DFT results

PET-MAD-S 1.6 (machine-learned potential) run on InGa5Al2As8 (space group Cm) finished: bulk modulus = 64 GPa
SevenNet-l3i5 (machine-learned potential) run on monoclinic HfZrN2 (space group C2/m, #12), C2/m order finished: bulk modulus = 254 GPa
AM05 run on TlI (space group Fm-3m) finished: bulk modulus = 18 GPa; vs measured: TlI (Cmcm): bulk modulus = 17.1 GPa
r²SCAN run on γ-TiAl (space group P4/mmm) finished: bulk modulus = 122 GPa; vs measured: TiAl (γ, P4/mmm): bulk modulus = 111 GPa
PBE run on monoclinic Ba4SbNbS8 (space group C2/m, #12) finished: bulk modulus = 49 GPa
MACE-MPA-0 (machine-learned potential) run on HfZrNiP (space group Pm) finished: bulk modulus = 151 GPa
PET-OMat-S+D3(BJ) (machine-learned potential) run on orthorhombic In2Ga4AlP7 (space group Imm2, #44) finished: bulk modulus = 77 GPa
MACE-MPA-0 (machine-learned potential) run on Zr3CN2 (space group P-3m1) finished: bulk modulus = 259 GPa
SevenNet-l3i5 (machine-learned potential) run on rhombohedral PbSi4C5 (space group R3m, #160) finished: bulk modulus = 198 GPa
PBE run on anatase HfO2 (space group I41/amd) finished: bulk modulus = 185 GPa; vs measured: HfO2 (PbCl2 type, Pnma): bulk modulus = 340 GPa
PBE run on HgGa2Te4 (space group I-4) finished: bulk modulus = 25 GPa
EAM (force field) run on AuCu6 (space group R-3m) finished: bulk modulus = 124 GPa
PET-OMat-S (machine-learned potential) run on gamma′-Fe4C finished: bulk modulus = 200 GPa
GFN1-xTB (tight binding) run on cubic CSi5N8 (space group F-43m, #216) finished: bulk modulus = 276 GPa
PET-OMat-S (machine-learned potential) run on orthorhombic Hf3CN2 (space group Cmmm, #65) finished: bulk modulus = 250 GPa
PET-OMAD-S (machine-learned potential) run on orthorhombic W2C finished: bulk modulus = 329 GPa
MACE-MPA-0 (machine-learned potential) run on hexagonal TaNbC2 (space group P-6m2, #187) finished: bulk modulus = 285 GPa
PET-MAD-S 1.6+D3(BJ) (machine-learned potential) run on monoclinic Al10P8SbAs (space group Pm, #6) finished: bulk modulus = 76 GPa
SevenNet-0 (machine-learned potential) run on orthorhombic Fe2Pt3MnNi2 (space group Pmm2, #25) (remark: not the ground state) finished: bulk modulus = 121 GPa
SevenNet-l3i5 (machine-learned potential) run on tetragonal NaO3 (space group I4/mcm, #140) finished: bulk modulus = 33 GPa
SevenNet-l3i5 (machine-learned potential) run on PbSrRu2O6 (space group Imm2) finished: bulk modulus = 167 GPa
PBE+D3(BJ) run on trigonal In3GaTe2Se2 (space group P3m1, #156) finished: bulk modulus = 26 GPa
PET-OMAD-S (machine-learned potential) run on pyrite-type SnO2 (space group Pa-3, #205) finished: bulk modulus = 203 GPa; vs measured: bulk modulus = 246 GPa (powder, multi-anvil X-ray diffraction)
PET-OMat-S (machine-learned potential) run on rhombohedral Mn2NiAuAs2 (space group R3m, #160) finished: bulk modulus = 95 GPa